DFT results

| Formula | Space group | System | Theory | Volume [Å3/atom] | lab value |
|---|---|---|---|---|---|
| KSrCO<sub>3</sub>F | P-6m2 | uniaxial strain ε = +4.5% along [0001] | PBE+D3(BJ)-ATM | 16.8 | unstrained KSrCO3F (P-6m2): volume 16.07 Å³/atom (293 K, diffraction) |
| Sb2O3 | P-3m1 | at 3 GPa | PBE+D3(BJ) | 13.9 | Sb2O3 (Fd-3m) at ambient pressure: volume 17.17 Å³/atom (diffraction) |